Computed values

- ε-InSe, 2D sheet, 2-layer stack: HSE06@PBE calculated electronic band gap 1.6 eV [experiment: InSe (P-6m2): optical gap = 1.9 eV (film, 2 layers, 300 K, photoluminescence)]